Computed values

Li3SnGe2 [Cmmm], (010) surface / r2SCAN+rVV10 / surface energy: 0.6 J/m2
CaPd3O6 [Cmmm] / DFT-HSE06 / calculated least direct gap: 1.24 eV
Ni2PdO4 [Cmmm] / r2SCAN+U / largest atomic moment: 1.68 μB / magnetisation: 0.00 T / lead of parallel spins over the best other order: -91 meV per magnetic atom
sodium nickel dioxide (NaNiO2) [Pmmn] / r2SCAN+U / bulk modulus: 117 GPa; vs lab value: NaNiO2 (monoclinic Jahn-Teller distorted layered, C2/m): bulk modulus = 119.6 GPa (290 K, high-pressure neutron powder diffraction)
MgGaSbSe(122) slab [Pmn2_1] / r2SCAN+rVV10 / surface energy: 0.6 J/m2
NaSr2Ta3O9 [P-3c1] / r2SCAN, for the best-conducting or the mean polarisation / energy of the lowest plasmon for the best-conducting or the mean polarisation: 2.13 eV
CsPbP [P63mc] / r2SCAN+rVV10 / energy of formation: -0.4 eV/atom
ordered CaTa0.75Nb0.25N2 [P6_3/mmc] / DFT-r2SCAN / energy of formation: -1.4 eV/atom